Task: estimate the PBE result for VZrTiN3 (P3m1).
Answer: density of states within about 0.2 eV of the Fermi level 0.494 states/eV per atom

Task: estimate the LDA result for hexagonal CrLaGe3 (P63/mmc) (-3% biaxial strain in the (0001) plane, other dimensions held).
Answer: density of states within about 0.2 eV of the Fermi level 0.389 states/eV per atom, spin polarisation near the Fermi level -54.34 % and largest spin moment on one atom 1.161 μB
In the lab, unstrained CrLaGe3 (hexagonal perovskite, P63/mmc) shows an ordered moment of 1.4 μB (for Cr, 5 K, neutron powder diffraction).

Task: estimate the PBEsol result for tetragonal cupric oxide (CuO) (P42/mmc) (+2% uniaxial strain along [110], other dimensions held).
Answer: density of states within about 0.2 eV of the Fermi level 0.558 states/eV per atom and mean Fermi velocity 2.975 10⁵ m/s

Q: What does PBEsol give for WCrO6 (P4/mmm)?
A: The density of states within about 0.2 eV of the Fermi level is 0.414 states/eV per atom.

Q: What does LDA give for NbWS3Te (P3m1) (+3% biaxial strain in the (0001) plane)?
A: The density of states within about 0.2 eV of the Fermi level is 0.758 states/eV per atom.

Task: estimate the PBEsol result for monoclinic Cs4Sb3Cl3 (Cm).
Answer: density of states within about 0.2 eV of the Fermi level 1.062 states/eV per atom

Q: What does r²SCAN+rVV10 give for cubic NbPbLaKO6 (F-43m) (at 2.5 GPa) (remark: doubtful)?
A: The density of states within about 0.2 eV of the Fermi level is 0.455 states/eV per atom.

Task: estimate the LDA result for TaNbNi2Si4 (Pmmm) (at 2.5 GPa).
Answer: density of states within about 0.2 eV of the Fermi level 0.303 states/eV per atom